Simulation summary

According to SevenNet-0+D3(BJ) (machine-learned potential), HgAlAsSe in No. 160 has a formation energy of -0.32 eV/atom.
At the rVV10 level, tin(IV) sulfide in No. 166 (+1.6% biaxial strain in the (0001) plane, other dimensions held) shows a computed band gap of 0.88 eV. In experiments on unstrained SnS2 (berndtite, P-3m1), the band gap is 2.1 eV.
According to r²SCAN, ordered Ge0.125Si0.875 in No. 215 (+2.4% uniaxial strain along [111]) has a volume of 20.7 Å³/atom.
At the vdW-DF3-opt2 level, VCu3 in No. 123 shows a volume of 11.9 Å³/atom.
At the PBEsol level, ScRhIr2 in No. 123 shows a lowest optical phonon at the zone centre (negative if imaginary) of 124.3 cm⁻¹.
At the r²SCAN level, Hg4SSe2Te in No. 65 (on the lattice of Eu4SSe2Te) (remark: without LO-TO splitting) shows a highest zone-center phonon frequency of 108 cm-1.
According to AM05, ordered Ta0.5Nb0.5Ru3 in No. 123 has a formation energy of -0.12 eV/atom.
According to PBEsol, Ba2CuO3 in Immm (-1% uniaxial strain along [001]) has a density of states within about 0.2 eV of the Fermi level of 0.114 states/eV per atom, an energy relative to the unstrained cell of 0.703 meV/atom and a uniaxial stress, positive in tension of -1.382 GPa.
At the r²SCAN level, TiNi2Cu in No. 119 shows a phonon-limited resistivity at 300 K of 9.8 μΩ cm.
According to RS-DDH, Ag2PbBr4 in No. 12 (-0.75% biaxial strain in the (010) plane) has a computed smallest direct gap of 4.170 eV.
According to SCAN, Zr3InN in Pm-3m has a formation energy of -1.03 eV/atom.
According to TPSS, Hf2MoAu in No. 123 has a volume of 18.6 Å³/atom.
At the PBEsol level, Ga4SiGe3P4 in Cm shows a lowest optical phonon at the zone centre (negative if imaginary) of 60.20 cm⁻¹.
At the MS1 level, SrZn2O3 in No. 71 (-3% biaxial strain in the (001) plane) shows a volume of 12.2 Å³/atom.
At the AM05 level, Mn2GeSe4 in No. 65 (on the lattice of Mn2SnSe4) shows a computed band gap of 0.00 eV.
According to r²SCAN, ZnHgWO4 in No. 9 has a hole mass (harmonic mean over directions) of 0.747 m_e, a highest zone-centre vibration of the computed cell of 914.5 cm⁻¹ and an energy of mixing from Zn2WO4 and Hg2WO4 in the C2/c structure of -103.7 meV/atom.
According to r²SCAN, Ba2Cd3Ag in No. 166 has a computed band gap of 0.00 eV.
At the B3PW91 level, half-Heusler LiCdSb shows a volume of 25.1 Å³/atom.
According to HSE06, Ag2Cu2TiSe4 in I-42m has a volume of 22.9 Å³/atom.
At the PBEsol level, Ir2Ru in Immm shows a phonon-limited resistivity at 300 K of 6.5 μΩ cm.
At the HSE06+D3(BJ) level, In3GaSe2S2 in No. 160 (+1% biaxial strain in the (0001) plane) (remark: without LO-TO splitting) shows a highest zone-center phonon frequency of 295 cm-1.
According to PBEsol, Ca3MgO4 in No. 65 (-1.6% uniaxial strain along [001]) has an energy relative to the unstrained cell of 1.991 meV/atom and a uniaxial stress, positive in tension of -3.200 GPa.
According to r²SCAN, CsRbYInO4 in No. 10 has a volume of 17.0 Å³/atom.
At the r2SCAN+D3(BJ) level, magnesium thioaluminate in No. 111 shows a volume of 21.4 Å³/atom. When MgAl2S4 (Pnma) is measured, the volume is 19.10 Å³/atom (diffraction).
At the HSE06 level, V2CGa in R-3m shows a volume of 11.7 Å³/atom.
According to HSE06, delta-AuSn in P63/mmc (+1% uniaxial strain along [0001]) (remark: without LO-TO splitting) has a highest zone-center phonon frequency of 145 cm-1.
At the HSE06 level, HZnOF in No. 62 shows a lowest optical phonon at the zone centre (negative if imaginary) of 67.55 cm⁻¹.
According to SCAN, Pd2AgSn in No. 123 (on the lattice of Au2AgSn) has a density of states within about 0.2 eV of the Fermi level of 0.385 states/eV per atom.
According to PBEsol, Ga2AsSb in Cm (+3% uniaxial strain along [100]) has an energy relative to the unstrained cell of 7.318 meV/atom and a uniaxial stress, positive in tension of 3.053 GPa.
According to r²SCAN, ordered Sc0.75Al0.25N in No. 38 (remark: doubtful: the cell and its end members may not have kept one structure) has an energy of mixing from AlN and ScN in the P42/mnm structure of 70.20 meV/atom.
At the PET-OMat-S (machine-learned potential) level, WFe2ScN in No. 123 shows a bulk modulus of 121 GPa.
According to LDA, Pd3Mg2In in No. 164 has a formation energy of -0.72 eV/atom.